With PET-OMAD-S+D3(BJ) (machine-learned potential), we obtain for InGaN2 (P3m1) (uniaxially strained by +2.4% along [0001]) (remark: without LO-TO splitting) a highest phonon wavenumber at q = 0 (without LO–TO splitting) of 639 cm^-1.
Calculations on FePtNi2 (P-3m1) with EAM (force field) (remark: without LO-TO splitting) yield a highest phonon wavenumber at q = 0 (without LO–TO splitting) of 307 cm^-1.
Calculations on GeSi3 (P3m1) (uniaxially strained by +1.6% along [0001]) with Tersoff (force field) (remark: without LO-TO splitting) yield a highest phonon wavenumber at q = 0 (without LO–TO splitting) of 513 cm^-1. Experiment gives Si0.75Ge0.25 (diamond-type random alloy, Fd-3m) a highest zone-centre phonon of 502 cm⁻¹ (film, 300 K, Raman scattering).
Calculations on Be3In (P-6m2) (fixed Be3Al cell) with PBEsol (remark: without LO-TO splitting) yield a highest phonon wavenumber at q = 0 (without LO–TO splitting) of 691 cm^-1.
With MACE-MPA-0 (machine-learned potential), we obtain for WTa2Ge2Si4 (C2) (remark: without LO-TO splitting) a highest phonon wavenumber at q = 0 (without LO–TO splitting) of 357 cm^-1.
Calculations on AlGa3N4 (P3m1) with PET-OMAD-S (machine-learned potential) (remark: without LO-TO splitting) yield a highest phonon wavenumber at q = 0 (without LO–TO splitting) of 748 cm^-1.
Calculations on InP (+2.4% [110]/[001] shear strain) with PBE (remark: without LO-TO splitting) yield a highest phonon wavenumber at q = 0 (without LO–TO splitting) of 286 cm^-1. Measurements on unstrained InP (zinc blende, F-43m) find a highest zone-centre phonon of 305 cm⁻¹ (single crystal, 300 K, Raman scattering).
With PBE, we obtain for Al3P2As (P3m1) (remark: without LO-TO splitting) a highest phonon wavenumber at q = 0 (without LO–TO splitting) of 427 cm^-1.
With MACE-MPA-0 (machine-learned potential), we obtain for Al3PN2 (Cmc2_1) (remark: without LO-TO splitting) a highest phonon wavenumber at q = 0 (without LO–TO splitting) of 625 cm^-1.
With SevenNet-l3i5 (machine-learned potential), we obtain for Ta2Zr3C5 (P-6m2) (remark: without LO-TO splitting) a highest phonon wavenumber at q = 0 (without LO–TO splitting) of 709 cm^-1.
Calculations on LiMgP (P4/nmm) with PBEsol (remark: without LO-TO splitting) yield a highest phonon wavenumber at q = 0 (without LO–TO splitting) of 455 cm^-1.
Calculations on B11 TiCu with PBEsol (remark: without LO-TO splitting) yield a highest phonon wavenumber at q = 0 (without LO–TO splitting) of 310 cm^-1.
Calculations on AuSi4 (Ccce) with PET-OMat-S (machine-learned potential) (remark: without LO-TO splitting) yield a highest phonon wavenumber at q = 0 (without LO–TO splitting) of 370 cm^-1.
Calculations on Ga3AlAs4 (Amm2) (P = 8 GPa) with r2SCAN (remark: without LO-TO splitting) yield a highest phonon wavenumber at q = 0 (without LO–TO splitting) of 408 cm^-1.
With PBE, we obtain for hcp Ag (P63/mmc) (remark: without LO-TO splitting) a highest phonon wavenumber at q = 0 (without LO–TO splitting) of 173 cm^-1.
With PET-OMat-S+D3(BJ) (machine-learned potential), we obtain for MoSSe (P6_3mc) (remark: without LO-TO splitting) a highest phonon wavenumber at q = 0 (without LO–TO splitting) of 438 cm^-1. In the lab, MoSSe (P3m1) shows a highest zone-centre phonon of 442 cm⁻¹ (film, 1 layer, 10 K, Raman).
Calculations on In2GaAlO6 (P-6m2) (P = 8 GPa) with SevenNet-l3i5 (machine-learned potential) (remark: without LO-TO splitting) yield a highest phonon wavenumber at q = 0 (without LO–TO splitting) of 714 cm^-1.
With PBE, we obtain for rutile WO2 (P4_2/mnm) (remark: without LO-TO splitting) a highest phonon wavenumber at q = 0 (without LO–TO splitting) of 698 cm^-1.
Calculations on Si2CSn (Pmm2) with PET-OMat-S (machine-learned potential) (remark: without LO-TO splitting) yield a highest phonon wavenumber at q = 0 (without LO–TO splitting) of 718 cm^-1.
With PET-MAD-S 1.6 (machine-learned potential), we obtain for AgCu2Sn (R-3m) (remark: without LO-TO splitting) a highest phonon wavenumber at q = 0 (without LO–TO splitting) of 170 cm^-1.
Calculations on LiCrF3 (P2_13) with MACE-MPA-0 (machine-learned potential) (remark: without LO-TO splitting) yield a highest phonon wavenumber at q = 0 (without LO–TO splitting) of 409 cm^-1.
With GFN1-xTB (tight binding), we obtain for Ga4PAs3 (Amm2) (on the lattice of In4PAs3) (remark: without LO-TO splitting) a highest phonon wavenumber at q = 0 (without LO–TO splitting) of 225 cm^-1.
Calculations on HgTe (P3221) (-0.5% biaxial strain in the (0001) plane) with PBE (remark: without LO-TO splitting) yield a highest phonon wavenumber at q = 0 (without LO–TO splitting) of 167 cm^-1. In the lab, HgTe (zinc blende, F-43m) shows a highest zone-centre phonon of 116 cm⁻¹ (film, 1.5 K, resonant Raman scattering).
Calculations on YGaN2 (R-3m) (fixed ScGaN2 cell) with PBEsol (remark: without LO-TO splitting) yield a highest phonon wavenumber at q = 0 (without LO–TO splitting) of 696 cm^-1.